Bi2WO6 (Pca21) by B3LYP → formation energy per atom -1.77 eV/atom [experiment: formation enthalpy -1441 kJ/mol, or -1.659 eV/atom (oxide-melt solution calorimetry)]
spinel Co2ZnO4 by r²SCAN+rVV10 → formation energy per atom -1.55 eV/atom